First-principles data

| crystal | space group | system | functional | remark | result | observed |
|---|---|---|---|---|---|---|
| orthorhombic Na-In-Sn-Pb compound Na$_2$In$_3$Sn$_2$Pb | Pmmm | - | PET-OMat-S (machine-learned potential) | - | shear modulus (Hill average) 13.21 GPa; Young's modulus (Hill average) 34.93 GPa; highest zone-centre vibration of the computed cell 158.7 cm⁻¹; energy of mixing from Na2In3Pb3 and Na2In3Sn3 in the Pmmm structure -1.546 meV/atom | - |
| 3R-MoSe2 | R3m | sheet, 1 layer | DFT-LDA | - | ionization energy 5.6 eV | - |
| trigonal Se | P3$_1$21 | - | r2SCAN+rVV10 | - | volume 27 Å³/atom | volume 26.10 Å³/atom (diffraction) |
| 1T-S$_2$Ti | - | - | r2SCAN meta-GGA | doubtful: the average over energy may be far from the value at the Fermi level itself, and can even change the other way | density of states within about 0.4 eV of the Fermi level 0.114 states/eV per atom | - |
| cubic Ni-Cu-Al compound NiCuAl | F$\bar{4}$3m | - | PET-OMat-S (machine-learned potential) | - | volume 14 Å³/atom | - |
| TaVO5 | Pmn21 | (100) surface, 9.4 Å film | DFT (PBE) | - | electron affinity 4.9 eV | - |
| indium phosphide InP | - | (001)-cut slab, approximately 14 Å thick, with Al on the outermost In sites | DFT-LDA | doubtful | density of states within about 0.2 eV of the Fermi level 0.547 states/eV per atom | - |
| beta-N$_4$Sn$_3$ | - | - | PET-OMAD-S (machine-learned potential) | - | elastic constant C11 152.2 GPa; elastic constant C12 108.5 GPa; elastic constant C13 68.74 GPa; elastic constant C33 238.2 GPa; elastic constant C44 -14.93 GPa | - |
| monoclinic O$_2$Si | C2 | - | PBE+D3(BJ) | - | computed widest gap near the Fermi level 6.129 eV; computed gap between filled and empty levels 6.129 eV | O2Si (phase not stated): band gap 9.0 eV (300 K) |
| (100)-oriented tetragonal AlPS$_4$ surface | I$\bar{4}$ | 5.5 Å thick | HSEsol | - | ionization energy 6.9 eV | - |
| (0001)-oriented hexagonal Cl$_3$Gd surface | - | 6.1 Å thick | DFT (PBE) | - | surface energy 0.4 J/m2 | - |
| (100)-oriented tetragonal strontium zirconium titanium oxide Sr$_2$ZrTiO$_6$ surface | I4/m | 11.2 Å thick | rigid-ion Morse (force field) | - | surface energy 1.7 J/m2 | - |
| rock-salt InN | Fm-3m | (110) surface, 8.3 Å film | DFT (PBE) | - | work function 4.5 eV | - |
| (001)-oriented monoclinic Ni-Sn-Bi compound Ni$_3$Sn$_2$Bi$_2$ surface | C2/m | 10.5 Å thick | vdW-DF | doubtful: it includes the strain energy of another functional's geometry | surface energy 0.5 J/m2 | - |
| (100)-oriented monoclinic Ni-Cu compound NiCu$_5$ surface | C2/m | 4.1 Å thick | r2SCAN meta-GGA | - | mean distance to the nearest neighbour 2.441 Å; distance between the film's outermost nuclei 2.124 Å; shortest distance between two atoms 2.423 Å | - |
| BiI3 | - | sheet | WC | - | electron affinity 4.1 eV | - |
| GaAlP2 | R3m | neutral Ga vacancy, 28-atom cell, from the pure elements | DFT (PBE) | - | defect formation energy 4.6 eV | - |
| (010)-oriented orthorhombic Ge$_2$MoSi$_4$W$_2$ surface | Imm2 | 19.6 Å thick | r2SCAN meta-GGA | - | density of states within about 0.2 eV of the Fermi level 0.381 states/eV per atom | - |
| monoclinic S$_2$Se$_2$SnV | Pm | nanosheet, number of layers: 1 | PBE+D3(BJ) | - | cleavage energy 0.4 J/m2 | - |
| trigonal AgAsBiI | P3m1 | - | DFT (PBE) | - | computed band gap 0.3 eV | - |
| trigonal aluminum gallium arsenide Al$_5$GaAs$_6$ | P31m | - | PET-OMAD-S (machine-learned potential) | - | energy of formation -0.4 eV/atom | - |
| monoclinic barium lead tin sulfide BaPbSn$_2$S$_4$ | C2/m | - | PBE0@PBE | - | computed band gap 1.8 eV | - |
| cubic cesium rubidium tin iodide CsRbSnI$_6$ | F$\bar{4}$3m | - | DFT (PBEsol) | - | density 4.784 g/cm³; mean distance to the nearest neighbour 3.136 Å; lattice constant a 11.51 Å; mean distance from Cs to its 12 nearest neighbours 4.070 Å; mean distance from Rb to its 12 nearest neighbours 4.070 Å | - |
| ZrTi2N3 | P-3m1 | - | vdW-DF-cx | - | density of states within about 0.4 eV of the Fermi level 0.384 states/eV per atom | - |